First-principles data

[PET-OMAD-S (machine-learned potential)] LiHTa2O6 in No. 146: volume = 9.5 Å³/atom
[PBEsol] InCuC2O6 in No. 148: volume = 10.3 Å³/atom
[PBE] C54 TiSi2, +2.4% biaxial strain in the (001) plane: density of states within about 0.2 eV of the Fermi level = 0.366 states/eV per atom, energy relative to the unstrained cell = 15.30 meV/atom, mean in-plane stress, positive in tension = 6.758 GPa
[r2SCAN+rVV10] AgSb2AlTe5 in No. 156: formation energy = -0.18 eV/atom
[PBE] Ni2GeSi in P21/m: volume = 13.0 Å³/atom
[PBE] B2 NiAl in No. 221: density of states within about 0.2 eV of the Fermi level = 0.421 states/eV per atom, mean Fermi velocity = 7.318 10⁵ m/s
[PBEsol] LiInH2F2 in No. 160, at 6 GPa: change in volume = -9.397 %
[LAK] Co4FeDy in No. 187 (remark: doubtful): density of states within about 0.2 eV of the Fermi level = 1.359 states/eV per atom
[GW (G0W0 from PBE)] TiLaRbO4 in No. 107: theoretical band gap = 4.61 eV
[HSE06@PBE] BiNa3O4 in No. 65, -0.8% biaxial strain in the (001) plane: theoretical smallest direct gap = 2.463 eV [experiment: unstrained BiNa3O4 (monoclinic, P2/c): band gap 2.61 eV (powder)]
[r²SCAN] zinc-blende SnC: volume = 16.1 Å³/atom
[MACE-MPA-0+D3(BJ) (machine-learned potential)] SnZnO2 in No. 74: volume = 17.2 Å³/atom
[HSE06] PbVCs2I6 in No. 225: magnetic moment = 0.30 μB/atom
[MACE-MPA-0 (machine-learned potential)] MnAs in P63/mmc, started as wurtzite (remark: not the ground state): energy relative to the Pnma structure = 268.6 meV/atom
[r2SCAN+rVV10] SnSi3CGe3 in No. 8: volume = 19.6 Å³/atom
[SevenNet-0 (machine-learned potential)] BaCaTi2O6 in I-42m: lowest optical phonon at the zone centre (negative if imaginary) = -168.7 cm⁻¹
[rev-vdW-DF2] BeSiP2 in No. 187: volume = 16.5 Å³/atom
[PBE+D3(BJ)] In3Se2S in No. 8: shortest distance from In to its first shell of neighbours = 2.541 Å, longest distance from In to its first shell of neighbours = 2.799 Å
[PBEsol] VAlGeN in No. 187, at 1.5 GPa (remark: doubtful): density of states within about 0.2 eV of the Fermi level = 0.710 states/eV per atom
[PBE] SnCdFe3 in No. 160: lattice constant a = 5.297 Å, lattice constant c = 19.90 Å, density = 8.211 g/cm³, mean distance to the nearest neighbour = 2.574 Å, shortest distance from Sn to its first shell of neighbours = 2.663 Å, longest distance from Sn to its first shell of neighbours = 3.061 Å
[LDA] CdI2-type PdTe2: density of states within about 0.2 eV of the Fermi level = 0.483 states/eV per atom, mean Fermi velocity = 6.781 10⁵ m/s
[GFN1-xTB (tight binding)] GeSi3 in No. 31, -1.5% biaxial strain in the (001) plane (remark: doubtful: the gap is so narrow that the bands may be inverted): electron effective mass = 0.32 m_e
[SevenNet-0+D3(BJ) (machine-learned potential)] InBa2SbSe5 in No. 36: volume = 29.8 Å³/atom [experiment: volume 29.56 Å³/atom (153 K, diffraction)]
[PBEsol] LiMn6In3Sb3 in P-6m2: density = 7.955 g/cm³, mean distance to the nearest neighbour = 2.644 Å, lattice constant a = 5.384 Å, lattice constant c = 8.700 Å, mean distance from the Mn site to its 10 nearest neighbours = 2.690 Å